Computed values

[rev-vdW-DF2] alpha-GeS, freestanding sheet, 3L: ionization energy = 5.09 eV; vs observed: GeS (orthorhombic layered, Pnma): ionisation energy = 5.74 eV (XPS)
[revPBE+D3(BJ)] InGaAlAs3 [P3m1, no. 156], (11-20) surface, film 8.3 angstroms in thickness: ionization energy = 5.00 eV
[r2SCAN+rVV10] LaY3O6 [P3m1], (11-20) surface, 7.4 Å film: ionization energy = 4.42 eV
[HSEsol] GeSb2SeTe3 [R3m, no. 160], freestanding sheet, 1-layer slab (remark: doubtful): ionization energy = 4.57 eV
[DFT-PBEsol] PbCdTe2 [R-3m], (11-20) surface, 6.6 Å film: ionization energy = 4.62 eV
[DFT (LDA)] rock-salt CaSe [Fm-3m, no. 225], (110) surface, film 10.4 angstroms in thickness: ionization energy = 4.32 eV
[DFT-r2SCAN] Pb6S5Se [C2/m, no. 12], (100) surface, film 12.8 angstroms in thickness: ionization energy = 4.70 eV
[DFT (LDA)] Pb2SnS2Se [P3m1, no. 156], (11-20) surface, film 4.3 angstroms in thickness: ionization energy = 4.91 eV
[HSE06@PBE] MgO, film, in (10-10) orientation,, around 14 angstroms thick, outermost magnesium swapped out for cadmium: ionization energy = 6.64 eV
[DFT-r2SCAN] LiGaSSe [Pmn21, no. 31], (100) surface, film 9.7 angstroms in thickness: ionization energy = 6.04 eV
[DFT (LDA)] ordered KCl0.5Br0.5 [R-3m, no. 166], (11-20) surface, film 4.4 angstroms in thickness: ionization energy = 6.06 eV
[DFT-PBE] HfO2 [P42/nmc], (100) surface, 10.7 Å film: ionization energy = 5.66 eV
[DFT-r2SCAN] chalcopyrite AgInSe2, (110) surface, film 8.6 angstroms in thickness: ionization energy = 5.88 eV
[DFT-PBEsol] ordered Cd0.5Zn0.5O [R3m, no. 160], (11-20) surface, film 8.4 angstroms in thickness: ionization energy = 5.72 eV
[PBE+D3(BJ)] MnBi2Te4 [R-3m, no. 166], freestanding sheet, 1-layer slab: ionization energy = 4.67 eV
[DFT-PBEsol] ordered CuIn0.5Ga0.5O2 [P-3m1, no. 164], (11-20) surface, film 7.8 angstroms in thickness: ionization energy = 4.66 eV
[DFT-r2SCAN] ordered Ga0.5Al0.5P [Pmc21, no. 26], (110) surface, film 10.0 angstroms in thickness: ionization energy = 5.69 eV
[DFT-PBE] CdZnSSe [P3m1], (11-20) surface, 8.2 Å film: ionization energy = 5.89 eV
[PBE+D3(BJ)+SOC] LiCuBr2 [P-4m2], sheet, 2 layers: ionization energy = 5.42 eV
[DFT-PBEsol] AlIn5TeSe3S2, freestanding sheet (remark: doubtful): ionization energy = 5.75 eV
[DFT-PBE] WZ GaAs, (10-10) surface, film 6.9 angstroms in thickness: ionization energy = 4.93 eV; vs observed: GaAs (F-43m): ionisation energy = 5.5 eV (photoemission threshold)
[optB86b-vdW] Y2O3 [R-3c, no. 167], (0001) surface, film 10.1 angstroms in thickness: ionization energy = 3.71 eV
[DFT-HSE06] Pb4CdSTe4 [R3m, no. 160], (11-20) surface, film 8.8 angstroms in thickness: ionization energy = 5.17 eV
[rev-vdW-DF2] alpha-SnO [P4/nmm], sheet, 3 layers: ionization energy = 4.54 eV; vs observed: SnO (P4/nmm): ionisation energy = 4.65 eV (film, p-type, measured in air, photoelectron spectroscopy in air)